## Cu$_7$Ni (Cmmm), 4 GPa
DFT (LDA) results
calculated energy gap: 0.00 eV

## Al$_2$FeLa$_3$O$_9$ (P4/mmm), 8 GPa
DFT (r2SCAN) results
calculated energy gap: 0.00 eV

## CuNaH$_2$S$_2$ (Pccm)
mBJ results
calculated energy gap: 2.66 eV

## Ti4CN3 (Cmmm), +1% biaxial strain in the (100) plane
PW91 results
calculated energy gap: 0.00 eV

## SnSSe, 2D slab
PBE0@PBE results
calculated energy gap: 1.47 eV

## WMo3O8 (P-6m2), +2% uniaxial strain along [1-100]
HSE06@PBE results
calculated energy gap: 1.13 eV

## Ru₂Cl₃I₃ (Amm2, orthorhombic)
DFT (r2SCAN) results
calculated energy gap: 0.00 eV

## Ru$_2$SrBaO$_6$ (Imm2), biaxial ε$_∥$ = +1%, (001) plane
DFT (PBE) results
calculated energy gap: 0.00 eV

## PtNiFe$_2$B$_4$ (Pm)
DFT (PBEsol) results
calculated energy gap: 0.00 eV

## GaAl2As3 (P3m1)
revPBE+D3(BJ) results
calculated energy gap: 1.33 eV

## chalcopyrite magnesium silicon nitride, 5 GPa
DFT (PBE) results
calculated energy gap: 3.50 eV
experiment: MgSiN2 (Pna21) at ambient pressure: band gap = 5.6 eV (X-ray emission and absorption)

## CuMgP (Pnma), biaxial ε$_∥$ = +2%, (100) plane
hybrid DFT (HSE06) results
calculated energy gap: 0.63 eV

## ordered Mg$_{0.5}$Zn$_{0.5}$O (P$\bar{4}$m2), biaxial ε$_∥$ = +1%, (001) plane
DFT (PBEsol) results
calculated energy gap: 1.81 eV
experiment: Mg0.5Zn0.5O (alloy): band gap = 4.5 eV (film)

## AuBaTeF (P4/nmm)
HSE03 results
calculated energy gap: 1.24 eV

## cadmium(II) telluride
AM05 results
calculated energy gap: 0.69 eV
experiment: band gap = 1.5 eV (bulk)

## Hf4Sn2SiGeO16 (P-4m2)
HSEsol results
calculated energy gap: 4.87 eV

## 1T-SnSe2 (P-3m1)
HSE06@PBE results
calculated energy gap: 0.91 eV
experiment: band gap = 1.0 eV

## M'-YTaO4 (P2/c), -2.25% biaxial strain in the (001) plane
DFT (PBEsol) results
calculated energy gap: 4.00 eV
experiment: YTaO4 (P2/c): optical gap = 5.1 eV (at an unstated temperature, from absorption and luminescence, on a powder)

## Fe2PI (P-6m2)
HSEsol results
calculated energy gap: 0.00 eV

## indium(III) phosphide (R$\bar{3}$m), 12 GPa
HSE06@PBE results
calculated energy gap: 0.92 eV
experiment: InP (phase not stated) at ambient pressure: band gap = 1.4 eV (77 K, optical)

## Bi$_3$Sb$_3$SeS$_2$Te$_6$, 2D slab
DFT (LDA) results
calculated energy gap: 0.80 eV

## magnesium sulphide (P3m1), biaxial ε$_∥$ = +2%, (0001) plane
PBE+D3(BJ) results
calculated energy gap: 3.10 eV

## zinc-blende ZnS (F$\bar{4}$3m), uniaxial strain ∥ [110]: -2.4%, transverse dimensions constant
DFT (PBEsol) results
calculated energy gap: 1.88 eV
experiment: unstrained ZnS (β, F-43m): band gap = 3.6 eV (0 K)

## titanium orthosilicate (Cmmm)
DFT (LDA) results
calculated energy gap: 0.97 eV